Rh₅Cu (P4/mmm)
functional: r2SCAN+rVV10+SOC
volume: 13 A^3/atom

ScTe (Cmcm)
functional: PET-MAD-S 1.6 (machine-learned potential)
volume: 25 A^3/atom
lab value: ScTe (P63/mmc): volume 24.71 Å³/atom (293 K, diffraction)

GaSnTe (R3̄m)
functional: vdW-DF3-opt1
volume: 32 A^3/atom

Cs₂CuAuCl₂Br₄ (I4/mmm)
functional: PET-MAD-S 1.6+D3(BJ) (machine-learned potential)
volume: 30 A^3/atom

MnFe₄ (R3̄m)
functional: MEAM (force field)
volume: 12 A^3/atom

Sn2La3BiPb2O12 (R3)
functional: MACE-MPA-0+D3(BJ) (machine-learned potential)
volume: 16 A^3/atom

Ti3Pt2NiSi3 (P3m1)
functional: r2SCAN
volume: 16 A^3/atom

BiSb₇O₄S₈ (I4mm)
functional: rev-vdW-DF2
volume: 20 A^3/atom